First-principles data

Calculations on GaAlP$_2$ (P$\bar{4}$m2, no. 115) with PBE yield a frequency of the lowest Γ-point optical mode (negative values denote imaginary frequencies) of 122.8 1/cm and an orientationally averaged electronic relative permittivity ε$_r$,∞ of 9.344. Calculations on Ni$_4$SnSi$_3$ (R3, no. 146) with MACE-MPA-0 (machine-learned potential) yield a frequency of the lowest Γ-point optical mode (negative values denote imaginary frequencies) of 95.32 1/cm. With LDA, we obtain for AgInAsCl (P3m1, no. 156) a frequency of the lowest Γ-point optical mode (negative values denote imaginary frequencies) of 26.22 1/cm. Calculations on LiLaAg4Ge4 (P4mm) with MACE-MPA-0 (machine-learned potential) yield a frequency of the lowest Γ-point optical mode (negative values denote imaginary frequencies) of -35.26 1/cm. With SevenNet-l3i5 (machine-learned potential), we obtain for Cd2SiO4 (Pbam) a frequency of the lowest Γ-point optical mode (negative values denote imaginary frequencies) of 78.43 1/cm. With PBEsol, we obtain for ScCu$_2$GaO$_4$ (C2/m, no. 12) (in the unit cell of ScCu$_2$InO$_4$) a frequency of the lowest Γ-point optical mode (negative values denote imaginary frequencies) of 79.18 1/cm. Calculations on 4H-SiC (P63mc) (at 3 GPa) with PBE yield a frequency of the lowest Γ-point optical mode (negative values denote imaginary frequencies) of 190.9 1/cm and an orientationally averaged electronic relative permittivity ε$_r$,∞ of 7.090. Measurements on SiC (4-layer polytype, P63mc) at ambient pressure find an electronic permittivity of 6.78 (along c, fit to measured refractive indices). Calculations on In$_2$Cu (Fm$\bar{3}$m, no. 225) (+1.6% uniaxial deformation along [001]) with PET-OMat-S (machine-learned potential) yield a frequency of the lowest Γ-point optical mode (negative values denote imaginary frequencies) of 103.0 1/cm.